First-principles data

r2SCAN gives VTa₃O₁₀ (Pm) (-1.5% biaxial strain in the (001) plane) an electron effective mass of 2.40 electron masses. PBE gives Ni₃Ru₃P₄ (Pmm2) (+1.6% uniaxial strain along [001]) a lattice constant a of 3.166 Å, a lattice constant b of 6.777 Å, a lattice constant c of 6.056 Å, a density of 7.709 g/cm³, a mean distance to the nearest neighbour of 2.256 Å and a shortest distance from P to its first shell of neighbours of 2.188 Å. PBE gives Na₂H₄NiSe₂O₁₀ (P-1) (+2% biaxial strain in the (100) plane, other dimensions held) (remark: doubtful: the differences between the cells may be largely numerical noise or rounding) an electron effective mass of 4.41 electron masses. SevenNet-l3i5 (machine-learned potential) gives AlInSe₃ (R32) a formation energy of -0.6 eV per atom. PBEsol predicts that NbTaLiRbO₆ (R3m) has a hole mass (harmonic mean over directions) of 1.518 m_e. TPSS predicts that AlIn₂AsSb₂ (F222) (+1.5% biaxial strain in the (001) plane) has a density of states within about 0.2 eV of the Fermi level of 0.420 states/eV per atom, an energy relative to the unstrained cell of 3.124 meV/atom and a mean in-plane stress, positive in tension of 1.514 GPa. PBEsol predicts that InAl4P5 (R3m) (-2% uniaxial strain along [0001]) has an electron effective mass of 0.34 electron masses. PBE gives AlGaMn₄B₄ (C2/m) a volume of 9 Å³ per atom. GW (G0W0@PBE) predicts that FeSi-type RuSi (P213) (remark: doubtful: the step to a band edge, which was taken from another method's bands, may not hold here) has a calculated smallest direct gap of 0.508 eV. Measurements on it find a band gap of 0.31 eV (activated resistivity). PBE gives GeSi₂O₆ (C222) (at 4 GPa) a volume of 15 Å³ per atom. PET-OMAD-S (machine-learned potential) gives Al₃In₃Sc₂N₈ (Cmm2) a formation energy of -0.9 eV per atom. EAM (force field) predicts that Mo₅W₃ (C2) has a shear modulus (Hill average) of 137.0 GPa, a Young's modulus (Hill average) of 354.3 GPa, a Poisson's ratio (Hill average) of 0.293, a longitudinal speed of sound in a polycrystal of 5.872 km/s, a transverse speed of sound in a polycrystal of 3.177 km/s and an elastic Debye temperature of 420.9 K.